DFT results

## KLaO6Ti2 (P4/mmm, no. 123)
DFT-PBE results
remark: doubtful
conduction-band effective mass: 0.63 m0

## Ga4S3Se (P3m1, no. 156), -0.75% biaxial strain in the (0001) plane
PBE0@PBE results
theoretical energy gap: 2.9 eV

## Mg6O12SeTe (R-3, no. 148)
DFT-r2SCAN results
atomic volume: 11 Å³ per atom

## MoSe4W (P-6m2, no. 187)
PBE+D3(BJ) results
theoretical energy gap: 0.8 eV
experiment: Mo0.5W0.5Se2 (monolayer, P63/mmc): optical gap = 1.65 eV (monolayer, 12 K, photoluminescence)

## AlIn3N4 (Pm, no. 6), +1.5% biaxial strain in the (100) plane
optB88-vdW results
conduction-band effective mass: 0.07 m0

## InGaAl2P4 (P3m1)
DFT (LDA) results
atomic volume: 21 Å³ per atom

## PZT 50/50 (Pmm2, no. 25), -0.75% biaxial strain in the (100) plane
SevenNet-0 (machine-learned potential) results
elastic strain energy: 0.801 meV per atom
mean in-plane stress (negative in compression): -1.259 GPa

## Mn2PdZn (P4/mmm, no. 123)
DFT-PBE results
remark: not the ground state
atomic volume: 15 Å³ per atom

## GeSSeSn (P4/mmm, no. 123)
DFT-PBE results
atomic volume: 24 Å³ per atom

## BiNbO4 (Cmmm)
GW (G0W0 from PBE) results
theoretical minimum direct energy gap: 2.089 eV
experiment: BiNbO4 (P-1): band gap = 3.36 eV (powder, diffuse reflectance)

## tungsten disulfide (Pa-3, no. 205), at 3 GPa
PET-OMat-S (machine-learned potential) results
remark: doubtful: it includes the strain energy of another functional's geometry
H − H(R3m): 637.8 meV per atom

## GeSc3Sn (Pm-3m, no. 221)
DFT-PBEsol results
remark: without LO-TO splitting
highest phonon wavenumber at q = 0 (without LO–TO splitting): 402 1/cm

## SnSi3O8 (Immm)
SevenNet-l3i5 (machine-learned potential) results
modulus of rigidity (Hill average): 135.1 GPa
Young's modulus (Voigt–Reuss–Hill average): 339.0 GPa
largest normal-mode wavenumber at the simulation cell's Brillouin-zone center: 903.0 1/cm
energy difference ΔE with respect to the Cmmm ordered configuration: 8.313 meV per atom

## cristobalite-type boron arsenate, +2% biaxial strain in the (110) plane
DFT (LDA) results
theoretical minimum direct energy gap: 5.355 eV

## Au5GdS6Sr2 (C2/m, no. 12)
PBE+U results
a-axis lattice constant: 14.16 angstrom
b lattice parameter: 4.135 angstrom
length of lattice vector c: 10.92 angstrom
∠(a, c) of the conventional cell: 97.60 degrees

## HfO6Pb2Ru (I4/m, no. 87)
revTPSS results
total magnetic moment per atom: 0.2 μB/atom

## Al5PAs4 (R3m)
PBEsol+D3(BJ) results
theoretical energy gap: 1.3 eV

## half-Heusler MgNiBi (F-43m), at 1 GPa
DFT-PBE results
density of states within about 0.2 eV of the Fermi energy: 0.491 states/eV per atom
avg. Fermi velocity vF: 6.578 10⁵ m/s

## Ce2O8PTa (Cm, no. 8)
MACE-MPA-0 (machine-learned potential) results
lowest zone-center optical phonon frequency (negative if imaginary): -471.7 1/cm

## BaClMgP (P4/nmm, no. 129)
MACE-MPA-0 (machine-learned potential) results
atomic volume: 27 Å³ per atom

## BaCs2Si4 (Ima2, no. 46)
DFT-PBE results
theoretical minimum direct energy gap: 1.271 eV

## TiVC2 (R-3m), -3% biaxial strain in the (11-20) plane
DFT-PBE results
atomic volume: 9 Å³ per atom

## AsIn2P (P-4m2, no. 115), +2% uniaxial strain along [001]
DFT-PBEsol results
atomic volume: 27 Å³ per atom

## Ag3Au3Sn2 (Pmm2, no. 25), +1.6% uniaxial strain along [010], other dimensions held
DFT-PBEsol results
elastic strain energy: 2.057 meV per atom
tension-positive uniaxial stress: 2.330 GPa

## Cl3K2Na (P3m1, no. 156), P3m1 order with 33% unlike pairs
DFT-PBEsol results
theoretical energy gap: 4.8 eV

## O6RuSr2Zr (P4/mmm, no. 123)
DFT (LDA) results
density of states within about 0.2 eV of the Fermi energy: 0.430 states/eV per atom
maximum local spin moment: 0.000 μB

## Pt3SSe5 (P3m1, no. 156), +2% biaxial strain in the (0001) plane
PBE+D3(BJ) results
atomic volume: 20 Å³ per atom

## InAlPAs (P3m1)
GFN1-xTB (tight binding) results
remark: without LO-TO splitting
highest phonon wavenumber at q = 0 (without LO–TO splitting): 409 1/cm

## Al2GaO6Sc (R3, no. 146), -2% biaxial strain in the (0001) plane
PET-MAD-S 1.6 (machine-learned potential) results
elastic strain energy: 12.40 meV per atom
mean in-plane stress (negative in compression): -10.77 GPa

## Ga2InP3 (Imm2, no. 44), at 1 GPa
HSE06@PBE results
theoretical energy gap: 2.2 eV

## scandium bismuthide (Fm-3m, no. 225)
DFT-PBEsol results
atomic volume: 26 Å³ per atom

## CdMnO2 (R-3m, no. 166), +2.4% biaxial strain in the (0001) plane, other dimensions held
DFT-PBE results
total magnetic moment per atom: 1.2 μB/atom